| Formula | Symmetry | Functional | Result | experiment |
|---|---|---|---|---|
| Li2ZrN2 | P-3m1 | r2SCAN | theoretical least direct gap 2.81 eV | - |
| CaYReH6 | F-43m | HSE06 | theoretical least direct gap 3.06 eV | - |
| CoNa2O3 | C2/m | r2SCAN | theoretical least direct gap 0.52 eV | - |
| Mn2CaO5 | Cmcm | r2SCAN+U | theoretical least direct gap 1.92 eV | - |
| ordered MnTe0.75S0.25 | Cmcm | HSE06 | theoretical least direct gap 1.56 eV | - |
| carbon tetrachloride (CCl4) | P21/c | r2SCAN+D4 | theoretical least direct gap 4.75 eV | - |
| LaCa2NaS4 | I4/mmm | HSEsol | theoretical least direct gap 3.13 eV; density 3.28 g/cm³; energy above competing phases 14 meV/atom | - |
| HgAg2O2 | P41212 | HSE06 | theoretical least direct gap 1.39 eV | - |
| TlAlCrF7 | Cmcm | r2SCAN+rVV10 | theoretical least direct gap 3.19 eV | - |
| BeZn2MgTe4 | P-42m | HSEsol | theoretical least direct gap 2.59 eV; density 5.08 g/cm³; energy above competing phases 36 meV/atom | - |
| K6Au3Bi | Fm-3m | HSE06 | theoretical least direct gap 1.11 eV | - |
| HfPbCl6 | P-31c | HSE06 | theoretical least direct gap 4.43 eV | - |
| Fe2KP2 | I4/mmm | r2SCAN | theoretical least direct gap 0.24 eV | - |
| NiRb2As2 | Cmcm | HSE06 | theoretical least direct gap 1.59 eV | - |
| OsCrBiKO6 | R3 | r2SCAN+U | theoretical least direct gap 1.70 eV | - |
| BiAcLaI5 | C2/m | r2SCAN+rVV10 | theoretical least direct gap 0.96 eV | - |
| IrScLi3O6 | C2 | r2SCAN | theoretical least direct gap 1.09 eV | - |
| CuTlBr4 | P4/m | HSE06 | theoretical least direct gap 0.72 eV | - |
| ZnGdPO | R-3m | r2SCAN | theoretical least direct gap 1.43 eV | - |
| ScNaTe2 | R-3m | HSE06 | theoretical least direct gap 2.15 eV | - |
| CH3Br | Cmc21 | HSE06 | theoretical least direct gap 6.03 eV | - |
| RbGdS2 | R-3m | PBE | theoretical least direct gap 1.98 eV | RbGdS2 (R-3m): band gap = 3.86 eV (doped, band edge in photoluminescence excitation) |
| lithium antimonate (LiSbO3) | Fddd | PBE | theoretical least direct gap 2.48 eV | - |
| PdI3Cl | Cc | HSE06 | theoretical least direct gap 0.65 eV | - |